{"compound": "intermetallic TaMo3", "space_group": "Immm, orthorhombic", "method": "mBEEF", "N(E) within ~0.2 eV of EF [states/eV per atom]": 0.466, "Fermi velocity averaged over the Fermi surface [10⁵ m/s]": 7.768}
{"compound": "intermetallic CaZn", "space_group": "Pm-3m, cubic", "method": "vdW-DF3-opt2", "remark": "doubtful: it includes the strain energy of another functional's geometry", "structural energy difference relative to the Cmcm form [meV atom⁻¹]": 1.60}
{"compound": "intermetallic Ta11NbCr4", "space_group": "Pm-3m, cubic", "system": "-2% strain applied along the [111] axis", "method": "DFT (r2SCAN)", "lattice constant a [angstrom]": 6.393, "ρ [g/cc]": 14.57, "nearest-neighbor distance averaged over all atoms [angstrom]": 2.708, "minimum distance from Nb to its nearest neighbors [angstrom]": 2.717, "longest Nb–neighbour distance in the first coordination sphere [angstrom]": 2.776, "average lateral strain [%]": 0.882}
{"compound": "C6H11AuCl2S3", "space_group": "P212121", "system": "-1% uniaxial strain along [001]", "method": "HSE06+D3", "atomic volume [Å3/atom]": 12.5, "experimental value": "unstrained C6H11AuCl2S3 (P212121): volume = 12.50 Å³/atom (173 K, diffraction)"}
{"compound": "Hg2Zn3Te5", "space_group": "R3m", "method": "PET-MAD-S 1.6 (machine-learned potential)", "softest optical mode frequency at q = 0 (negative if unstable) [cm-1]": 19.44}
{"compound": "Cu2SiSe4", "space_group": "I-42m, tetragonal", "system": "+1.6% (110) biaxial strain", "method": "PBEsol+DMFT", "largest long-lived d-shell local moment in the paramagnetic state [Bohr magnetons]": 0.025, "maximum instantaneous local moment of a d shell [Bohr magnetons]": 0.434, "quasiparticle mass renormalization": 1.010}
{"compound": "LiBa4TaNb2O12", "space_group": "I4/mmm, tetragonal", "method": "MN15", "computed Eg^dir [eV]": 5.972}
{"compound": "intermetallic MnNiZn6", "space_group": "I4/mmm, tetragonal", "system": "at p = 3 GPa", "method": "r2SCAN+rVV10", "N(E) within ~0.4 eV of EF [states/eV per atom]": 0.328, "maximum site-projected spin moment [Bohr magnetons]": 3.307}
{"compound": "RuCoNiCu2Al5", "space_group": "Amm2, orthorhombic", "system": "-2.4% strain applied along the [001] axis", "method": "DFT (r2SCAN)", "net spin moment [μ_B/atom]": 0.05}
{"compound": "potassium manganese bromide (K2MnBr4)", "space_group": "I4/mmm, tetragonal", "system": "constrained to the Rb2MnBr4 lattice", "method": "r2SCAN+rVV10", "maximum site-projected spin moment [Bohr magnetons]": 4.611}
{"compound": "chromium indium carbide (Cr2InC)", "space_group": "R3m, rhombohedral", "method": "r2SCAN+rVV10", "atomic volume [Å3/atom]": 12.2}
{"compound": "SnGeSe2", "space_group": "C2, monoclinic", "method": "DFT (r2SCAN)", "ρ [g/cc]": 5.623, "nearest-neighbor distance averaged over all atoms [angstrom]": 2.678, "lattice constant a [angstrom]": 14.26, "b-axis lattice constant [angstrom]": 8.724, "c [angstrom]": 7.105, "cell angle beta (conventional cell) [deg]": 111.0}
{"compound": "intermetallic Sc2ZrPd", "space_group": "P4/mmm, tetragonal", "system": "+0.5% (001) biaxial strain", "method": "PET-OMAD-S (machine-learned potential)", "atomic volume [Å3/atom]": 20.0}
{"compound": "NaSbTe2", "space_group": "C2/c, monoclinic", "method": "DFT-PBEsol", "mean bond length between the Te site and its 6 nearest neighbours [angstrom]": 3.143}
{"compound": "intermetallic WCrIr6", "space_group": "P4/mmm, tetragonal", "method": "MS0", "computed band-gap energy [eV]": 0.00}
{"compound": "titanium zirconium carbide (TiZr2C2)", "space_group": "Immm, orthorhombic", "method": "r2SCAN+SOC", "N(E) within ~0.2 eV of EF [states/eV per atom]": 0.498}